Calculated properties

Si₂CGe [Fmm2] / DFT (r2SCAN) / lattice constant a: 3.493 Å / lattice constant b: 8.848 Å / lattice constant c: 8.467 Å / density: 3.574 g/cm³ / mean distance to the nearest neighbour: 1.958 Å / shortest distance from Si to its first shell of neighbours: 1.925 Å
YOs₂P₂ [I4/mmm] / SG4 (remark: without LO-TO splitting) / top optical phonon: 469 cm-1
Al₂PSb [Pmc2₁], at 6 gigapascals / DD-RSH-CAM / theoretical band gap: 1.36 eV
InAl₄PAs₄ [R3m] / mBEEF / hole mass (harmonic mean over directions): 0.294 m_e
InSe₂ [C2/m] / DD-r2SCANH / theoretical band gap: 1.04 eV
Na₃InP₂ [Ibam], (001) in-plane biaxial strain of -2% / PET-OMat-S (machine-learned potential) / volume: 25.0 Å³/atom; vs measured: unstrained Na3InP2 (P21/c): volume 22.15 Å³/atom (diffraction)
NiCuBi2 [P-3m1] / HISS / theoretical band gap: 0.00 eV
MoNiRu [P-6m2], lattice parameters set to MoNiCu values / LDA (VWN) / net moment: 0.00 μB/atom
Al₅P₂As₂Bi [R3m] / optB88-vdW / bulk modulus: 64 GPa
Pb₇Sn₃ [C2/m], (001) in-plane biaxial strain of -1% / PET-OMAD-S (machine-learned potential) / volume: 28.7 Å³/atom
TiAu₄Al₃ [P4/mmm] / DFT (r2SCAN) / theoretical band gap: 0.00 eV
Ba2ScTaO6 [I4/m], on the lattice of Sr2ScTaO6 / DFT-PBEsol / mean electronic relative permittivity: 5.040 / long-wavelength refractive index (mean over directions): 2.245 / birefringence (extraordinary less ordinary index): -0.011
InGaAl₄P₆ [P3m1] / SevenNet-l3i5+D3(BJ) (machine-learned potential) / volume: 20.9 Å³/atom
PdNiGe [P4/nmm] / DFT (LDA) / density of states within about 0.2 eV of the Fermi level: 0.157 states/eV per atom
NiCN₂ [R-3m] / AM05 / net moment: 0.00 μB/atom
Al3PAsSb [P3m1] / DFT (r2SCAN) (remark: without LO-TO splitting) / top optical phonon: 433 cm-1
HfSn4S3Se7 [P3m1] / r2SCAN+D3(BJ) / lowest optical phonon at the zone centre (negative if imaginary): 12.48 cm⁻¹
PdIn [P6₃/mmc], lattice parameters set to AuIn values / LDA (VWN) / density of states within about 0.2 eV of the Fermi level: 0.377 states/eV per atom / mean Fermi velocity: 8.313 10⁵ m/s
Pt₂P₃N [P2₁], uniaxially strained by -4.5% along [010] / MACE-MPA-0 (machine-learned potential) (remark: without LO-TO splitting) / top optical phonon: 590 cm-1
MgSiPBi [I2₁2₁2₁] / BEEF-vdW (remark: doubtful: the gap is so narrow that the bands may be inverted) / mean electron mass: 0.07 m_e
ZrNbSb [I4/mmm], (100) in-plane biaxial strain of -2% / DFT (r2SCAN) / volume: 21.0 Å³/atom
Cu₂GeTe₃ [Imm2], uniaxially strained by -2.25% along [001] / DFT (LDA) (remark: without LO-TO splitting) / top optical phonon: 218 cm-1
Hf₂TeSe₄S₂ [C2] / r2SCAN+rVV10 / density: 6.274 g/cm³ / mean distance to the nearest neighbour: 2.618 Å / lattice constant a: 6.567 Å / lattice constant b: 11.40 Å / lattice constant c: 6.115 Å / β of the conventional cell: 90.30 °
HfZrTa₂Se₈ [C2/m] / DFT (r2SCAN) (remark: doubtful: it includes the strain energy of another functional's geometry) / energy of mixing from HfTaSe4 and ZrTaSe4 in the P-3m1 structure: 0.166 meV/atom